DFT results

formula; symmetry; case; theory; remark; result; lab value
SrAuP; #71; (1 0 0) surface, thickness t = 8.6 Å; optB88-vdW; doubtful: it includes the strain energy of another functional's geometry; surface energy γ 1.10 J m-2; -
In4N3P; #6; As atom occupying a N lattice site (site 2 of 3), 1-in-12 replacement; HISS; -; theoretical energy of the lowest unoccupied state relative to the highest occupied state 0.053 eV; -
YNb2Fe2; #139; neutral antisite Nb on the Fe sublattice, 25-atom supercell, referenced to the pure elements; GGA-PBEsol; -; defect formation enthalpy ΔHf 1.83 eV; -
Fr2WOCl5; #107; (1 0 0) surface, thickness t = 3.6 Å; HISS; -; theoretical band gap Eg 0.00 eV; -
La2Pt8P; #8; -; HSE12; -; N(E) within ~0.4 eV of EF 0.326 states/eV per atom; -
Zr5ZnSn3; #193; In atom occupying a Sn lattice site, 1-in-12 replacement; rMS-RPBEl; doubtful: it includes the strain energy of another functional's geometry; ΔE_sub 0.88 eV; -
Bi2Se3O10; #15; Zn atom occupying a Se lattice site (4-fold site), 1-in-6 replacement; HSE06 hybrid DFT; -; "theoretical largest spacing between adjacent energy levels near the Fermi level 2.878 eV; theoretical energy of the lowest unoccupied state relative to the highest occupied state 0.792 eV"; -
CaAgBi; Pnma; -; SevenNet-l3i5 (machine-learned potential); -; cell volume per atom 27.3 Å3/atom; -
Fe3Ni4Ga; #139; (1 0 0) surface, thickness t = 7.1 Å; r2SCAN meta-GGA; -; "N(E) within ~0.2 eV of EF 0.744 states/eV per atom; spin polarization near EF -57.55 %; highest spin magnetic moment among all atomic sites 3.230 μ_B"; -
Ba2CdB2O6; #12; (1 0 0) surface, thickness t = 12.7 Å; HSE03; -; theoretical band gap Eg 3.84 eV; -
MgLaPd2Ge2; -; (10-10) thin film, ~8 Å thick, indexed on the ordered crystal's axes, outermost Pd replaced by Ag; PBEsol+DMFT; -; "largest local d moment surviving at long times in the paramagnet 0.025 μ_B; max. instantaneous d moment 0.711 μ_B; effective mass enhancement 1.003"; -
RbKMg2BiSb; #44; -; PET-OMAD-S (machine-learned potential); -; ΔHf -0.54 eV per atom; -
Ca3Pt2In3; P-62m; (10-10) surface, 19.1 Å film; optB88-vdW; -; vacuum work function 3.13 eV; -
BaAlNbO5; #15; -; r2SCAN meta-GGA; -; ΔHf -3.23 eV per atom; -
BaRu2BP; I4mm; neutral Ru-on-P antisite, 25-atom cell; HSE06 hybrid DFT; -; N(E) within ~0.4 eV of EF 0.331 states/eV per atom; -
V2WMo2; #166; (0001) surface, thickness t = 17.7 Å; r2SCAN meta-GGA; -; surface energy γ 3.28 J m-2; -
PbVO3Cl; #62; (0 0 1) surface, thickness t = 7.1 Å; GGA-PBEsol; -; theoretical smallest valence-to-conduction band gap at the same k-point 2.268 eV; bulk PbVO3Cl (Pnma): band gap = 2.25 eV (powder, diffuse reflectance)
Mo2Si3C5; #44; (0 1 0) surface, thickness t = 15.3 Å; GGA-PBEsol; -; vacuum work function 5.14 eV; -
SrAgBiSe3; #11; -; HISS+SOC; -; "theoretical smallest valence-to-conduction band gap at the same k-point 1.127 eV; hole conductivity effective mass (directional harmonic mean) 0.816 mₑ"; -
karrooite (magnesium dititanate); -; S atom occupying an O lattice site (next to 1 Mg and 3 Ti), 1-in-30 replacement; r2SCAN meta-GGA; -; ΔE_sub 4.80 eV; -
CsMnCrF6; #149; neutral Li at an interstitial site, 27-atom supercell, referenced to the pure elements; rSCAN; doubtful: it includes the strain energy of another functional's geometry; defect formation enthalpy ΔHf -1.17 eV; -
natisite-type Na2TiGeO5; -; In atom occupying a Ge lattice site, 1-in-4 replacement; r2SCAN meta-GGA; -; ΔE_sub 3.63 eV; -
Ba2Sr2Au2O; I4/mmm; -; r2SCAN meta-GGA; doubtful: the cell and its end members may not have kept one structure; enthalpy of mixing ΔH_mix from the I4/mmm end members Ba4Au2O and Sr4Au2O 69.02 meV/atom; -
MnPt3Cu; Cmcm; (001) surface, 7.7 Å film; HSE12s; not the ground state; net magnetization 1.02 μB/atom; -